Simulation summary

When 2H-TaS2 (P63/mmc) is calculated with HSE06, the calculated band gap is 0.0 eV.

When TaSc2N2 (P4/nmm, tetragonal) is calculated with r2SCAN, the G-modulus is 119 GPa and the E-modulus is 297 GPa.

We ran r2SCAN on Ir8Ni12FeRe2B6 (Fm-3m, cubic) and found that its magnetic moment is 0.3 μB/atom.

We ran a learned potential, on a structure that the potential relaxed and DFT didn't on Ga3Hf6Ge8 (P1, triclinic) and found that its volume of the MLFF-optimized structure without DFT optimization is 18.25 Å³ per atom, its MLIP formation energy (MLIP-relaxed structure, no DFT relaxation) is -0.491 eV per atom and its ΔE_MLIP vs. competing phases (MLIP-relaxed, not DFT-relaxed) is 85 meV atom⁻¹.

When the (01-12) surface of Ho2S3 (R-3c) is calculated with r2SCAN (remark: on (01−12), next to Ho and S), the r2SCAN energy of H2 fragments coadsorbed on neighboring sites is 1.13 eV.

When a (11-20)-oriented surface of Ga2PdLa6 (P-62m, hexagonal) is calculated with r2SCAN, the γ_surf is 0.9 J/m2.

When a (001)-oriented surface of PtNi2Hf (P4/mmm, tetragonal) (no spin) is calculated with r2SCAN, the γ_surf is 2.4 J/m2.

We ran r2SCAN on Co4Mn2BaAs4 (I4/mmm, tetragonal) and found that its G-modulus is 46 GPa and its E-modulus is 118 GPa.

When Ir2HfIn (I4/mmm) is calculated with r2SCAN, the bulk modulus B0 is 220 GPa.

When monoclinic NbTe2 (C2/m) is calculated with r²SCAN+rVV10, the bulk modulus B0 is 41 GPa.

When CsSc3Zr2N6 (P-3m1) is calculated with r2SCAN, the theoretical density is 5.49 g/cm^3, the E_compound − E_competing phases is 29 meV atom⁻¹ and the cohesion energy is 6.19 eV per atom.

We ran Slack's formula on r²SCAN's elastic constants on Ba24AuZr5O36 (P-1) and found that its lattice thermal conductivity at room temperature from the Slack model is 1.1 W/m-K.

We ran derived from HSE06, and from the study of a defect (r²SCAN, against HSE06's band edges) on a Fe-on-Al substitution in Al2Sr2S5 (P41212, tetragonal) and found that its separation of the Fe acceptor level EA from the nearer of EV and EC is 2.02 eV.

We ran HSE06 on In3AlAs4 (P-43m) and found that its calculated band gap is 1.0 eV.

When Pb2TiZr2C2 (P-3m1, trigonal) is calculated with r2SCAN, the magnetic moment is 0.0 μB/atom.

When a (100)-oriented surface of GaO (Pnnm, orthorhombic) (on: cation) is calculated with r2SCAN (remark: with the H2O split), the Ead of H2O on a metal(loid) cation is -1.43 eV and the relative energy of adsorption ΔEad(H2O) − ΔEad(NH3) at a surface metal or metalloid ion is -0.25 eV.

We ran r²SCAN+rVV10 on AlAgTeS (I212121, orthorhombic) and found that its magnetic moment is 0.0 μB/atom.

We ran r2SCAN on ReB2 (R-3m, rhombohedral) and found that its bulk modulus B0 is 347 GPa. Experimentally, ReB2 (hexagonal ReB2 type, P63/mmc) has a bulk modulus of 383 GPa (295 K, resonant ultrasound spectroscopy).

When HfRaN2 (Pna21, orthorhombic) is calculated with r2SCAN, the calculated direct band gap is 2.05 eV.

We ran r2SCAN on YHfN2 (P4/mmm) and found that its mean atomic volume is 13 Å³ per atom.

When Na2Sc3Mg3B10 (P3m1) is calculated with r²SCAN+rVV10, the mean atomic volume is 12 Å³ per atom.

When a (010)-oriented surface of CrRb3Se4 (Pnma, orthorhombic) is calculated with r²SCAN+rVV10, the electron work function is 3.2 eV.

When Zr12Cs4C9O6 (P-3, trigonal) is calculated with r²SCAN+rVV10, the E_f is -1.7 eV per atom.

We ran r2SCAN on YCr4Ga8 (I4/mmm) and found that its bulk modulus B0 is 82 GPa.

We ran r2SCAN on CoSbS (Pbca, orthorhombic) and found that its mean atomic volume is 17 Å³ per atom. Experiment gives it a volume of 16.90 Å³/atom (diffraction).

When Bi2Al2Ru6Ti6K (P-4m2, tetragonal) is calculated with r2SCAN, the theoretical density is 7.47 g/cm^3, the E_compound − E_competing phases is 71 meV atom⁻¹, the cohesion energy is 5.28 eV per atom and the DOS at the Fermi level is 0.36 per eV per atom.

When Ti2Se3S3 (Pm, monoclinic) is calculated with r2SCAN, the E_f is -1.0 eV per atom.

We ran r²SCAN+rVV10 on NiTe3 (P2/m, monoclinic) and found that its mean atomic volume is 25 Å³ per atom.

When Sn2Ti4O9 (P321, trigonal) is calculated with r2SCAN (remark: the magnetic order is undecided), the magnetic moment is 0.0 μB/atom.

When ZrInAgSe2S2 (Imma, orthorhombic) is calculated with r2SCAN, the calculated direct band gap is 0.56 eV.

We ran HSE06 on TiFeLaBaO6 (Pma2, orthorhombic) and found that its E_f is -3.0 eV per atom.

When HfCuKSe3 (P21/m, monoclinic) is calculated with HSE06, the mean atomic volume is 25 Å³ per atom.